Compound	Symmetry	measured	Method	Volume [Å³ per atom]
AlSi<sub>3</sub>O<sub>2</sub>N<sub>4</sub>H	Amm2	-	DFT-r2SCAN	9.9
PaSn<sub>4</sub>	I4/m	-	DFT-PBEsol	24.8
FeCoPt	Imma	-	DFT-r2SCAN	12.7
Heusler LiPd<sub>2</sub>Si	-	-	DFT-r2SCAN	12.9
Sb<sub>4</sub>Te<sub>5</sub>Se	R-3m	-	r2SCAN+rVV10	32.0
Fe<sub>3</sub>Ni	P4/mmm	-	DFT-r2SCAN	11.6
Ba<sub>4</sub>Y<sub>3</sub>AgAl<sub>4</sub>O<sub>15</sub>	P6<sub>3</sub>mc	-	DFT-r2SCAN	13.8
antimony phosphide (SbP)	R3m	-	r2SCAN+rVV10	23.2
SrPbNdCoTi<sub>2</sub>O<sub>9</sub>	P3c1	-	r2SCAN+rVV10	11.4
dimolybdenum trisulfide (Mo<sub>2</sub>S<sub>3</sub>)	P-1	Mo2S3 (P21/m): volume = 16.48 Å³/atom (diffraction)	r2SCAN+rVV10	16.6
ilmenite-type ZnSnO3	R-3	-	DFT-HSE06	11.4
Cs<sub>2</sub>Hg<sub>2</sub>ZnSiSe<sub>6</sub>	C2/c	-	DFT-r2SCAN	31.5
antimony tritelluride (Sb<sub>2</sub>Te<sub>3</sub>)	Pnma	Sb2Te3 (R-3m): volume = 31.97 Å³/atom (302 K, diffraction)	r2SCAN+rVV10	34.5
GaGe<sub>8</sub>As	Imm2	-	DFT-r2SCAN	22.9
MgAl<sub>2</sub>SiP<sub>4</sub>	P-42m	-	DFT-r2SCAN	20.6
Ni<sub>3</sub>Zn<sub>2</sub>Ga	P-3m1	-	DFT-r2SCAN	11.7
Ta<sub>2</sub>Mo<sub>3</sub>N<sub>2</sub>	I4/mmm	-	DFT-r2SCAN	12.8
YbSe<sub>2</sub>	Pa-3	-	DFT-r2SCAN	27.2
BaCoO<sub>2</sub>	P3<sub>1</sub>21	volume = 16.62 Å³/atom (diffraction)	r2SCAN+U	16.8
W<sub>2</sub>Re<sub>2</sub>CN	P-6m2	-	DFT-r2SCAN	11.8
BaPtSi2P	I4mm	-	DFT-PBEsol	18.9
Y2Hg9Ge4F24	P-1	-	r2SCAN+D4	16.0
Li<sub>2</sub>Sr<sub>2</sub>Ca<sub>2</sub>Ge<sub>2</sub>Te<sub>4</sub>Se<sub>3</sub>	Cm	-	r2SCAN+rVV10	27.5
CsBaAsSe<sub>4</sub>	Pnma	-	r2SCAN+rVV10	32.7